Computed values

TASK run on SnS (stannous sulfide) in P2₁/m, +2% equibiaxial strain in (001) finished: calculated minimum direct energy gap = 1.604 eV; vs experimental value: unstrained SnS (alpha-SnS, orthorhombic Pnma): smallest direct gap 1.3 eV (single crystal, 300 K, spectroscopic ellipsometry)
HSE06 hybrid DFT run on FePt₃ in I4/mmm (remark: doubtful: it includes the strain energy of another functional's geometry) finished: E_form = -0.39 eV per atom; vs experimental value: FePt3 (Pm-3m): formation enthalpy -82.6 kJ/mol (give or take 0.024)
r2SCAN meta-GGA run on orthorhombic distrontium germanide in Pnma, using the Sr₂Si cell parameters finished: mean NN distance = 3.203 Å, average of the 9 shortest interatomic distances from the Ge site = 3.407 Å
r2SCAN meta-GGA run on Ga₂AlB₂As₅ in P1, 42% unlike-species pairs, Cm ordering finished: volume = 18.9 Å^3/atom
GGA-PBEsol run on Mg₅Ni₆Al in Immm finished: min. optical phonon freq. at Γ (imag. as negative) = 68.13 cm-1
HSE06 hybrid DFT run on MnFe3Co3Pt in P4mm (remark: not the ground state; doubtful) finished: volume = 13.2 Å^3/atom
r²SCAN+D3(BJ) run on WV₂S₂Se₄ in P3m1, [112̄0], [11̄00] shear strain component = +1.5% finished: mean NN distance = 2.450 Å, minimum distance from W to its nearest neighbors = 2.420 Å, longest W bond length in the first coordination shell = 2.434 Å
revTPSS run on Nb₂Mo₂AgCu₃ in P4mm finished: electronic DOS in a window of about ±0.2 eV centered on the Fermi energy = 0.793 states/eV per atom